With GGA-PBE, we obtain for PtCoCuAl (P4mm, no. 99) (remark: without LO-TO splitting) a highest optical phonon frequency at Γ of 306 cm⁻¹. With GGA-PBEsol, we obtain for AlIn₃SbP₃ (R3m, no. 160) a reciprocal of the direction-averaged inverse hole effective mass of 0.146 m0. Calculations on Cd₃In (Pm3̄m, no. 221) with GGA-PBE yield a ρ of 7.836 g cm⁻³, an average nearest-neighbor distance ⟨dNN⟩ of 3.235 Å, an a of 4.576 Å and an average distance from the Cd site to its 12 nearest neighbors of 3.235 Å. With SevenNet-l3i5 (machine-learned potential), we obtain for thallium bismuth telluride (TlBiTe₂) (R3̄m, no. 166) (remark: without LO-TO splitting) a highest optical phonon frequency at Γ of 106 cm⁻¹. Calculations on copper(I) telluride (Cu₂Te) (Fm3̄m, no. 225) with revTPSS (remark: doubtful) yield a mean density of states in a window of roughly ±0.2 eV centred on EF of 0.036 states/eV per atom. Calculations on Ti₂CO₂ (I4̄m2, no. 119) with GGA-PBE (remark: doubtful: it relaxed to a cell whose proportions differ from the given one's by over 8%) yield a calculated Eg^dir of 1.056 eV. With PET-MAD-S 1.6 (machine-learned potential), we obtain for cubic GeTe (Fm-3m) an average volume per atom of 26.6 Å3/atom. In experiments on it, the volume is 27.27 Å³/atom (diffraction). With PBE0@PBE, we obtain for an isolated sheet of molybdenum ditelluride (MoTe₂) an IP of 5.33 eV. With rigid-ion Morse (force field), we obtain for MgZn₄O₅ (I4̄, no. 82) (-1% equibiaxial strain in (001)) a strain energy per atom of 0.591 meV per atom and a mean in-plane normal stress in the tension-positive convention of -0.828 GPa. Calculations on Al₃AsBi₂ (P3m1, no. 156) (same cell size and shape as Al₃AsSb₂) with r²SCAN yield a lowest zone-center optical phonon frequency (negative if imaginary) of 31.56 cm⁻¹. With PBE+D3(BJ), we obtain for GaTaAs₂Br₂ (Pm, no. 6) a smallest first-neighbour distance of tantalum of 2.544 Å and a longest Ta–neighbour distance in the first coordination sphere of 2.949 Å. Calculations on Ga₄Al₂N₃P₃ (P3m1, no. 156) with GGA-PBE (remark: doubtful: it includes the strain energy of another functional's geometry) yield a formation energy of -0.34 eV per atom. Calculations on MnP-type platinum monogermanide (Pnma, no. 62) with GGA-PBE yield an a of 5.830 Å, a length of lattice vector b of 3.744 Å, a c-axis lattice parameter of 6.185 Å, a ρ of 13.17 g cm⁻³, an average nearest-neighbor distance ⟨dNN⟩ of 2.512 Å and a smallest first-neighbour distance of platinum of 2.512 Å. In experiments on it, a = 5.719, b = 3.697, c = 6.084 Å (diffraction, on the paper's own axes). With PET-MAD-S 1.6 (machine-learned potential), we obtain for Pb₄P (I4/mmm, no. 139) an average volume per atom of 28.9 Å3/atom. Calculations on NiCu₂ (I4/mmm, no. 139) with DFT-LDA yield an average vF of 4.858 10⁵ m/s. Calculations on PdPt₅ (P6̄m2, no. 187) with SevenNet-l3i5 (machine-learned potential) yield an elastic constant C44 of 47.49 GPa. With GGA-PBEsol, we obtain for VMoGe₄ (P2₁/m, no. 11) (uniaxial strain ε = -1% along [100]) an a of 6.241 Å, a length of lattice vector b of 3.410 Å, a c-axis lattice parameter of 8.546 Å, a ρ of 7.988 g cm⁻³, an average nearest-neighbor distance ⟨dNN⟩ of 2.555 Å and a smallest first-neighbour distance of vanadium of 2.514 Å. Calculations on Ga5AlAs6 (Cm) with GGA-PBEsol yield a formation energy of -0.32 eV per atom. With rVV10, we obtain for zirconium monoarsenide (ZrAs) (Fm3̄m, no. 225) an average volume per atom of 21.0 Å3/atom. In experiments on ZrAs (P63/mmc), the volume is 20.16 Å³/atom (diffraction). With GGA-PBE, we obtain for PtNi₃Ga₄ (Cmmm, no. 65) a mean density of states in a window of roughly ±0.2 eV centred on EF of 0.429 states/eV per atom. With HSE03, we obtain for IrSb3 (Im-3) a calculated Eg^dir of 0.542 eV. Calculations on InAl₂AsP₂ (Cm, no. 8) with GGA-PBE (remark: doubtful) yield an electron effective mass m* of 0.12 m0. Calculations on PtNi₃Si₈ (Cmmm, no. 65) with PET-OMat-S (machine-learned potential) yield a lowest zone-center optical phonon frequency (negative if imaginary) of 54.01 cm⁻¹. With vdW-DF2, we obtain for CoNiAs₂ (P3̄m1, no. 164) (uniaxial strain ε = -2.4% along [112̄0]) an average volume per atom of 15.6 Å3/atom.